Compound & Symmetry & System & Method & Theoretical E_gap [eV] & experiment \\
\hline
NbV2P & Cmcm, #63 & -2% biaxial strain in the (001) plane & PBEsol+DMFT & 0.00 & - \\
Co5WSi4 & P4/mmm, #123 & - & HSE12s & 0.00 & - \\
C2H5O3Re & P21/c, #14 & at 3 GPa & SG4 & 3.58 & - \\
Ca2Sn4Se3S3 & P2/m, #10 & - & DFT (LDA) & 0.22 & - \\
TaSe5 & Cmcm, #63 & +1% biaxial strain in the (100) plane, other dimensions held & HSE06+D3(BJ) & 0.00 & - \\
Pt4Cu3Al & I4/mmm, #139 & +2% biaxial strain in the (001) plane & hybrid DFT (HSE06) & 0.00 & - \\
MgSn5O6 & P4mm, #99 & -2% biaxial strain in the (001) plane & HSE06@PBE & 0.56 & - \\
gray arsenic & R-3m, #166 & at 2 GPa & rev-vdW-DF2 & 0.00 & As (grey amorphous) at ambient pressure: band gap 1.2 eV (300 K) \\
cubic palladium disulfide & - & at 4 GPa & DFT (r2SCAN) & 0.00 & PdS2 (Pbca) at ambient pressure: band gap 0.7 eV \\
Co3Zn2B2 & Cmmm, #65 & no spin & HISS & 0.00 & - \\
AuZn5 & Cmmm, #65 & - & SCAN+rVV10 & 0.00 & - \\
C6H4F4Br2As2 & P-1, #2 & - & r2SCAN+D3(BJ)-ATM & 2.25 & - \\